TiMoSe2Te2 in P-6m2, biaxial ε∥ = +1.6%, (0001) plane; PBE+D3(BJ); near-Fermi-level density of states (DOS, window half-width ≈ 0.2 eV): 0.415 states/eV per atom; energy relative to the unstrained structure: 3.766 meV/atom; average in-plane stress (tensile positive): 2.023 GPa
niobium monophosphide in P63/mmc; DFT-PBEsol; enthalpy of formation: -0.87 eV per atom
tungsten sulfide selenide in P-6m2, biaxial ε∥ = +2.4%, (0001) plane; CHGNet 0.3.0+D3(BJ) (machine-learned potential); energy relative to the unstrained structure: 14.69 meV/atom; average in-plane stress (tensile positive): 5.404 GPa
IrCuAl6 in P-6m2; DFT-PBEsol; volume per atom: 15.3 Å³ per atom
Ru3Ni in P-6m2, biaxial ε∥ = +1%, (0001) plane; WC; near-Fermi-level density of states (DOS, window half-width ≈ 0.2 eV): 0.987 states/eV per atom; average vF: 4.111 10⁵ m/s; energy relative to the unstrained structure: 5.056 meV/atom; average in-plane stress (tensile positive): 6.063 GPa
Si3As4 in I-43d; PET-MAD-S 1.6 (machine-learned potential); volume per atom: 21.3 Å³ per atom
Zr3NbTi4Si8 in Pmm2; DFT-PBE; a-axis lattice constant: 3.739 Å; unit-cell parameter b: 7.641 Å; lattice parameter c: 9.013 Å; theoretical density: 5.047 g/cc; average nearest-neighbour interatomic distance: 2.645 Å
WSeTe in P-6m2, biaxial ε∥ = +3%, (0001) plane; PBE+D3(BJ); a-axis lattice constant: 3.487 Å; lattice parameter c: 13.12 Å; theoretical density: 9.387 g/cc; average nearest-neighbour interatomic distance: 2.651 Å; shortest W–neighbor distance in the first coordination shell: 2.581 Å; longest W bond length in the first coordination shell: 2.722 Å
zinc blende cadmium(II) oxide; PBEsol+D3; volume per atom: 16.2 Å³ per atom; vs experimental value: CdO (Fm-3m): volume = 12.94 Å³/atom (diffraction)
HfWO5 in Pmc21, in the TiWO5 lattice; DFT (LDA); hole conductivity effective mass (directional harmonic mean): 3.837 m_e
Ta3W2C5 in C2/m, -1.5% biaxial strain in the (001) plane; PET-OMat-S (machine-learned potential); volume per atom: 10.8 Å³ per atom
HfPtSi in F-43m; hybrid DFT (HSE06); theoretical energy gap: 1.76 eV
SnSSe, sheet, +0.8% biaxial strain in its plane; DFT-PBEsol (remark: without LO-TO splitting); maximum zone-center phonon frequency (no LO-TO splitting): 321 cm⁻¹
Pt2Al3 in P-3m1; DFT (r2SCAN); volume per atom: 15.9 Å³ per atom
Sc2Ge2Te5 in P-3m1, uniaxially strained by -1.2% along [0001]; rev-vdW-DF2; volume per atom: 28.3 Å³ per atom
In2Ga2SSe3 in P3m1, uniaxially strained by -1% along [11-20]; PBE+D3(BJ) (remark: without LO-TO splitting); maximum zone-center phonon frequency (no LO-TO splitting): 294 cm⁻¹